Formula & Space group & Case & Functional & Remark & Result & lab value \\
\hline
cubic Cs4SnPb3F12 & Im-3m & - & GGA-PBE & - & hole effective mass (harmonic mean over directions) 0.296 m_0 & - \\
In & - & (10-11) film, about 12 Å thick, with Sb for the outermost In & GGA-PBE & - & vacuum work function 4.50 eV & - \\
orthorhombic Fe2PtNi(1 1 0) surface & Pmmm & 6.3 Å thick film & GGA-PBE & doubtful: it includes the strain energy of another functional's geometry & specific surface energy 2.08 J/m^2 & - \\
ZrO2 & Pca21 & - & PET-OMat-S (machine-learned potential) & - & cell volume per atom 11.6 A^3/atom & volume = 11.28 Å³/atom (diffraction) \\
Pd & Fm-3m & (110) surface, 9.6 Å film & optB88-vdW & - & density of states within about 0.2 eV of the Fermi energy 2.226 states/eV per atom & - \\
monoclinic SnGe3O8 & P2 & - & SevenNet-l3i5 (machine-learned potential) & - & enthalpy of formation -1.56 eV per atom & - \\
monoclinic BaNCSCl & P21/m & arsenic on the carbon site, doped with 25% arsenic & GGA-PBEsol & - & net μ_spin per cell 1 μ_B; largest on-site spin moment 0.361 μ_B & - \\
orthorhombic CoPt(0 0 1) surface & Pmma & 4.6 Å thick film & GGA-PBEsol & - & vacuum work function 5.45 eV & - \\
orthorhombic SrSi6N8 & Imm2 & germanium on the nitrogen site (site 3 of 3), substitution level 1/16 & GGA-PBEsol & doubtful & net μ_spin per cell 0.499 μ_B; largest on-site spin moment 0.101 μ_B & - \\
ilmenite sodium metaantimonate(11-20) surface & R-3 & 8.0 Å thick film & GGA-PBEsol & - & valence band maximum below the vacuum level 6.88 eV & - \\
ZnO (zinc monoxide) & - & (11-20)-oriented surface, 8.2 Å thick film & HSE06@PBE & - & valence band maximum below the vacuum level 7.57 eV & ZnO (P63mc): ionisation energy = 7.82 eV (photothreshold) \\
cubic Si3C5 & P-43m & neutral missing carbon atom (next to 4 C), 32-atom supercell & GGA-PBEsol & - & calculated max. energy gap near E_F 1.152 eV; calculated energy gap between occupied and unoccupied states 0.000 eV & - \\
triclinic Y4Sc2AlInN8 & P1 & - & GGA-PBE & - & cell volume per atom 13.3 A^3/atom & - \\
Ge3H & - & freestanding sheet, Cl substitution at the outermost H sites & DFT-LDA & - & E_vac − E_CBM 5.68 eV & - \\
hcp Ag & P63/mmc & (0001) surface, 21.1 Å film & GGA-PBEsol & doubtful: the k-mesh, or the interpolation on it, may be too coarse & vacuum work function 4.57 eV & Ag (Fm-3m): work function = 4.3 eV (bulk) \\
cubic InTe (indium(II) telluride) & Fm-3m & (1 1 0)-oriented surface, 13.1 Å thick film & GGA-PBEsol & doubtful & specific surface energy 0.41 J/m^2 & - \\
trigonal ScAl2N3 & P-3m1 & oxygen on the nitrogen site (next to 1 Al and 4 Sc), substitution level 1/18 & GGA-PBE & - & energy of substitution -2.17 eV & - \\
cubic Au2AlGa3 & Pn-3m & - & MACE-MPA-0 (machine-learned potential) & - & G_VRH 19.99 GPa; polycrystalline Young's modulus (Hill) 55.18 GPa; highest phonon frequency at q = 0 for the cell used in the calculation 231.2 cm⁻¹; E_mix (ref. AuAl2 and AuGa2, both Fm-3m) 8.022 meV atom⁻¹; Voigt-Reuss-Hill Poisson ratio ν_VRH 0.380; longitudinal sound velocity v_l (polycrystalline) 3.396 km/s & - \\
tetragonal NaScO2 & I41/amd & - & r²SCAN & - & lattice parameter along the a axis 4.400 Å; c 9.346 Å & - \\
hexagonal Pt2Si (diplatinum silicide) & P-62m & (10-10)-oriented surface, 16.9 Å thick film & r²SCAN & - & density of states within about 0.2 eV of the Fermi energy 0.216 states/eV per atom & - \\
orthorhombic TaNbW2O8(0 1 0) surface & Cmm2 & 10.5 Å thick film & PET-OMAD-S (machine-learned potential) & - & specific surface energy 1.62 J/m^2 & - \\
rock-salt titanium(IV) carbide(1 1 0) surface & Fm-3m & 15.3 Å thick film & vdW-DF & - & vacuum work function 3.78 eV & work function = 3.7 eV ((110) face) \\
monoclinic PdTaNbS6 & Cm & freestanding sheet, 2 monolayers & r²SCAN+rVV10 & - & density of states within about 0.2 eV of the Fermi energy 0.144 states/eV per atom & - \\
hexagonal TiNbN2(11-20) surface & P-6m2 & 4.4 Å thick film & r²SCAN & - & vacuum work function 3.78 eV & - \\
cubic Tb3Al & Pm-3m & - & GGA-PBE & - & lattice parameter along the a axis 4.740 Å; ρ 7.857 g/cm³; average nearest-neighbor distance 3.351 Å; separation of the closest pair of atoms 3.351 Å & - \\
InP & Imm2 & under -1.2% of biaxial strain in the (110) plane & DFT-LDA & - & calculated max. energy gap near E_F 0.224 eV; calculated energy gap between occupied and unoccupied states 0.224 eV & unstrained InP (zincblende, F-43m): band gap = 1.29 eV (300 K) \\
AlN (aluminium nitride) & - & -0.5% biaxial strain in the (0001) plane & HSE06@PBE & - & calculated max. energy gap near E_F 5.651 eV; calculated energy gap between occupied and unoccupied states 5.651 eV & unstrained AlN (wurtzite, P63mc): band gap = 6.2 eV (298 K) \\
monoclinic GaB2N2As & Cm & neutral missing boron atom (2-fold site), pure-element reservoirs, 36-atom supercell & PET-OMat-S (machine-learned potential) & - & energy of formation 0.49 eV & - \\
HfAl3 & C2/m & Zn substituting for Al (site 1 of 3), 1 in 24 & GGA-PBEsol & - & energy of substitution 0.11 eV & - \\
scheelite-type silver(I) perrhenate(0 0 1) surface & - & 11.6 Å thick film & r²SCAN & - & valence band maximum below the vacuum level 7.34 eV & - \\
antifluorite Rb2Se & Fm-3m & (110) surface, 11.5 Å film & r²SCAN+D3(BJ)-ATM & - & specific surface energy 0.29 J/m^2 & - \\
monoclinic GeSnO4 & P21/c & neutral missing tin atom, 36-atom supercell & GGA-PBE & - & mean radial displacement of the defect's first coordination shell (positive outward) 0.083 Å; greatest distance moved by any host atom 0.303 Å & - \\